DFT results

## Li2Fe3TeO8 (space group P63mc), at 4.5 GPa
SevenNet-0 (machine-learned potential) results
volume per atom: 10.6 A^3/atom

## W$_{3}$MoO$_{12}$ (space group #25), +1.5% biaxial strain in the (100) plane, other dimensions held
DFT (PBEsol) results
remark: doubtful
directionally averaged hole effective mass (harmonic mean): 1.675 mₑ

## KH2PO3Te (space group Cm)
DFT (PBEsol) results
bulk modulus: 20 GPa

## AlN (space group #216), on the lattice of GaN
HSE06 hybrid DFT results
calculated energy band gap: 4.51 eV
experiment: unstrained AlN (zincblende, F-43m): band gap = 5.4 eV (298 K)

## Pd (space group Fm-3m)
r2SCAN meta-GGA results
volume per atom: 15.0 A^3/atom
experiment: volume = 14.75 Å³/atom (diffraction)

## trigonal Cd2AsBr (space group P3m1, #156)
DFT (PBE) results
remark: without LO-TO splitting
ω$_{max}$(Γ): 196 1/cm

## FeRh3AsP2 (space group Pnma)
DFT (PBE) results
magnetic moment: 0.00 μB per atom

## Ba$_{3}$Ti$_{2}$SnO$_{9}$ (space group #65), +1.12% shear strain between [010] and [100]
DFT (PBE) results
remark: doubtful
average electron effective mass: 1.58 mₑ

## SnPtS2Se2 (space group Pm), at 8 GPa
PET-OMat-S+D3(BJ) (machine-learned potential) results
lowest zone-centre optic mode frequency (negative when imaginary): 96.73 1/cm

## HfNiSi (space group #216)
GW (G0W0@PBE) results
calculated energy band gap: 1.27 eV

## InAl$_{7}$N$_{8}$ (space group #156), +2% biaxial strain in the (10-10) plane, other dimensions held
DFT (PBEsol) results
average electron effective mass: 0.41 mₑ

## CsCl-type RbBr (space group Pm-3m)
DFT (PBE) results
mass per unit volume: 3.712 g/cc
mean nearest-neighbour distance: 3.635 Å
cell parameter a: 4.198 Å
Rb-site bond length averaged over the 8 nearest neighbours: 3.635 Å
experiment: RbBr (phase not stated): density = 3.398 g/cm³ (160 K)